- PtNiGeSi (space group P4mm, #99): DFT-PBEsol (remark: without LO-TO splitting) highest-frequency Γ mode without LO–TO splitting 393 cm-1
- Li2CuPS4 (space group I-42m, #121): DSH calculated lowest direct bandgap 3.444 eV, median photon energy of the optical transitions 7.770 eV
- Na3SeH (space group Pm-3m, #221): HSE12 calculated lowest direct bandgap 4.328 eV
- β-TiIr (space group Pm-3m, #221), P = 12 GPa: v2-sregTM reflectance R at λ = 589 nm 43.47 %, RI at 589 nm 3.641, extinction coefficient at 589 nm 2.055, RI at 193 nm 1.104, extinction coefficient at 193 nm 2.639
- YRu2Li3 (space group P6/mmm, #191): PET-OMat-S (machine-learned potential) (remark: without LO-TO splitting) highest-frequency Γ mode without LO–TO splitting 593 cm-1
- TlFeSe2 (space group C2/m, #12), -3% strain along [010], no Poisson relaxation: DFT-PBEsol (remark: not the ground state; doubtful) density of states within about 0.2 eV of the Fermi energy 0.631 states/eV per atom, energy difference ΔE with respect to the unstrained lattice 8.010 meV/atom, longitudinal stress in uniaxial tension (+) or compression (−) -3.811 GPa
- Ag8Ni (space group I4/mmm, #139), biaxially strained by +3% in the (001) plane, cell otherwise fixed: MVS (remark: doubtful) density of states within about 0.2 eV of the Fermi energy 0.336 states/eV per atom
- CoZrO3 (space group R-3, #148): rMS-RPBEl (remark: doubtful: it includes the strain energy of another functional's geometry) formation enthalpy -2.20 eV atom⁻¹
- C14H14Cl2N2OHg (space group P-1, #2): r2SCAN+D3(BJ) mean atomic volume 10.8 Å³/atom [experimental value: volume = 11.55 Å³/atom (293 K, diffraction)]
- TiVRh (space group P2/c, #13), biaxially strained by +3% in the (001) plane, cell otherwise fixed: DFT-PBEsol density of states within about 0.4 eV of the Fermi energy 1.111 states/eV per atom, energy difference ΔE with respect to the unstrained lattice 31.45 meV/atom, mean in-plane stress (negative in compression) 11.07 GPa
- Nb2Mn3Al (space group P4/mmm): DFT-r2SCAN net magnetic moment μ 0.95 Bohr magnetons per atom
- Bi2SbTe3 (space group P-3m1, #164), -3% strain applied along the [0001] axis: PET-OMat-S+D3(BJ) (machine-learned potential) energy difference ΔE with respect to the unstrained lattice 1.995 meV/atom, longitudinal stress in uniaxial tension (+) or compression (−) -0.685 GPa